According to MS2, a neutral V_{Al} center (site 1 of 3) in InAlN₂ [P3m1, #156] (36-atom host supercell) (remark: doubtful: the moment doesn't fit the electron count, so bands are partly filled on this k-mesh) has a theoretical gap between filled and empty levels of 0.000 eV.
In experiments on TlInS2 (P63/mmc), the volume is 23.63 Å³/atom (diffraction). According to DFT (PBEsol), TlInS2 [I222] has a volume of 24.7 Å³/atom.
At the rSCAN level, a sheet of MoReS3Se [Pm] (2 layers) shows a density of states within about 0.2 eV of the Fermi level of 0.449 states/eV per atom.
According to PET-OMat-S (machine-learned potential), MnRuP₂ [P2₁/m, #11] has a volume of 12.5 Å³/atom.
According to DFT (PBE), Pt₂Pd₃(100) surface [C2/m, #12] (8.1-Å-thick slab) has a density of states within about 0.2 eV of the Fermi level of 2.021 states/eV per atom.
According to PET-OMat-S (machine-learned potential), CoNiSi₄(101) surface [P4/mmm, #123] (12.3-Å-thick slab) has a surface energy of 1.31 J/m2.
Measurements on Si (Ia-3) find a = 6.636 Å (Si-III (BC8), metastable, recovered to ambient pressure) and a density of 2.559 g/cm³ (Si-III (gamma), cubic, metastable, after pressure release). At the DFT (r2SCAN) level, Si [Ia-3] shows a lattice constant a of 6.643 Å, a density of 2.545 g/cm³, a mean distance to the nearest neighbour of 2.317 Å and a shortest distance between two atoms other than H of 2.317 Å.
At the DFT (PBE) level, Ba₅P₄(100) surface [Pnma, #62] (8.3-Å-thick slab) shows a theoretical smallest direct gap of 0.569 eV.
At the EAM (force field) level, Fe₂CoNi [Pmmm, #47] (remark: without LO-TO splitting) shows a highest zone-center phonon of 297 cm-1.
At the DFT (r2SCAN) level, the (110) surface of CdHgTe2 [Pmc21] (4.0 Å film) shows a theoretical band gap of 1.59 eV.
According to PET-OMat-S (machine-learned potential), LiFeSSe(112̄0) surface [P3m1, #156] (8.8-Å-thick slab) has a surface energy of 0.07 J/m2.
Experiment gives TiS3 (P21/m) a band gap of 0.9 eV (77 K, photocurrent spectroscopy). According to HSEsol, TiS₃ [P2₁/m, #11] has a theoretical band gap of 1.05 eV.
At the DFT (PBEsol) level, CoPd(100) surface [Pmmn, #59] (5.3-Å-thick slab) shows a mean distance to the nearest neighbour of 2.414 Å, a distance between the film's outermost nuclei of 4.022 Å and a shortest distance between two atoms of 2.357 Å.
According to DFT (LDA), Mg₃ZnGe₄O₁₂ [C2, #5] (remark: doubtful: it includes the strain energy of another functional's geometry) has an energy of mixing from MgGeO3 and ZnGeO3 in the C2/c structure of -0.996 meV/atom.
According to DFT (PBEsol), YMnAs₂(100) surface [P4/nmm, #129] (7.7-Å-thick slab) has a density of states within about 0.2 eV of the Fermi level of 0.624 states/eV per atom, a spin polarisation near the Fermi level of -3.27 % and a largest spin moment on one atom of 2.689 μB.
When Pt2Si (I4/mmm) is measured, the work function is 5.17 eV (photoemission in ultrahigh vacuum). At the DFT (r2SCAN) level, Pt₂Si(101̄0) surface [P6̄2m, #189] (22.5-Å-thick slab) shows a work function of 5.15 eV.
According to DFT (PBEsol), a thin film exposing the (0001) face of ScCd₃ (thickness ≈ 10 Å, Mg substituted for the outermost Cd) has a work function of 3.84 eV.
At the MACE-MPA-0 (machine-learned potential) level, ZnSiN2 [R3m] shows an elastic constant C44 of 68.52 GPa.
At the PW91 level, a C_{N} center (next to 2 Nb and 4 Ta) in TaNbN₂ [Pmm2, #25] (25% C-doped) shows a density of states within about 0.4 eV of the Fermi level of 0.340 states/eV per atom.
According to MACE-MPA-0 (machine-learned potential), a neutral Pt-on-Se antisite (next to 1 Pd and 2 Pt) in PtPdTe2Se2 [Pm] (24-atom cell, from the pure elements) has a formation energy of 0.53 eV.
At the DFT (PBE) level, the (11-20) surface of TiCoNi2Al2 [P3m1] (6.2 Å film) shows a surface energy of 1.80 J/m2.
According to DFT (PBE), the (100) surface of Pb3SSeTe [I4mm] (8.7 Å film) (remark: doubtful: it includes the strain energy of another functional's geometry) has a surface energy of 0.13 J/m2.
According to SevenNet-l3i5 (machine-learned potential), Ta2BP [R-3m] has a shear modulus (Hill average) of 69.14 GPa, a Young's modulus (Hill average) of 185.3 GPa, an elastic constant C11 of 284.4 GPa, an elastic constant C12 of 118.7 GPa, an elastic constant C13 of 173.7 GPa and an elastic constant C33 of 234.0 GPa.
According to DFT (r2SCAN), a neutral Te vacancy in CoTe2 [Pnnm] (24-atom cell, Te-rich) has a formation energy of 1.20 eV.
Experiment gives NbC (Fm-3m) a mean surface energy of 2.35 J/m². According to DFT (PBE), the (001) surface of rock-salt NbC [Fm-3m] (17.9 Å film) has a surface energy of 1.41 J/m2.
At the DFT (PBE) level, the (100) surface of PdZnAl4 [I422] (6.2 Å film) (remark: doubtful) shows a density of states within about 0.2 eV of the Fermi level of 0.482 states/eV per atom.
At the DFT (PBEsol) level, Fe₂As(001) surface [P4/nmm, #129] (11.6-Å-thick slab) shows a density of states within about 0.2 eV of the Fermi level of 0.861 states/eV per atom, a spin polarisation near the Fermi level of -44.82 % and a largest spin moment on one atom of 2.487 μB.
At the DFT (LDA) level, BiSbTe2Se [R3m] shows an energy of mixing from BiSbTe3 and BiSbSe3 in the R3m structure of 6.271 meV/atom, a shear modulus (Hill average) of 27.42 GPa, a Young's modulus (Hill average) of 68.44 GPa, an elastic constant C11 of 89.47 GPa, an elastic constant C12 of 24.46 GPa and an elastic constant C13 of 31.67 GPa.
When Ge2SSe (alloy, Pnma) is measured, the ionisation energy is 5.6 eV (XPS). According to DFT (LDA), a freestanding sheet of Ge₂SSe [P2₁/m, #11] (number of layers: 4) has an ionization potential of 4.92 eV.
At the DFT (r2SCAN) level, Al₂AsP [P4̄m2, #115] shows a volume of 21.7 Å³/atom.
At the WC level, a neutral V_{W} center in WMoTe₄ [P6̄m2, #187] (24-atom cell, chemical potentials of the pure elements) (remark: doubtful: it includes the strain energy of another functional's geometry) shows a formation energy of 2.62 eV.
In experiments on LiH (Fm-3m), a = 4.085 Å (rock salt, X-ray diffraction) and the density is 0.78 g/cm³ (relative density). At the DFT (r2SCAN) level, LiH [Fm3̄m, #225] shows a lattice constant a of 4.006 Å, a density of 0.821 g/cm³, a mean distance to the nearest neighbour of 2.003 Å and a mean distance from Li to its 6 nearest neighbours of 2.003 Å.